DFT results

AgNiAsCl [R3m], +1.5% biaxial strain in the (0001) plane, other dimensions held | PET-MAD-S 1.6 (machine-learned potential) | energy relative to the unstrained cell: 3.276 meV/atom | mean in-plane stress, positive in tension: 1.864 GPa
Pd2Fe3 [R-3m] | EAM (force field) | elastic constant C44: 43.59 GPa
Cu2AgAl [Fm-3m] | EAM (force field) | elastic constant C11: 86.25 GPa | elastic constant C12: 110.1 GPa | elastic constant C44: 49.46 GPa
LiGaSSe, atomically thin sheet, on the lattice of InGaSSe | HSE06 (remark: doubtful) | ionization energy: 3.9 eV
SnCdO2 [P4mm] | PBE+D3(BJ) | formation energy: -1.0 eV per atom
YAlIn2N4 [Pmm2] | HSE06 | calculated smallest direct gap: 1.437 eV
In2AlP3 [P3m1] | GW (G0W0 from PBE) | calculated smallest direct gap: 1.777 eV
PtTe2 [P-3m1] | PBEsol | volume: 24 Å³ per atom; vs lab value: volume 24.43 Å³/atom (diffraction)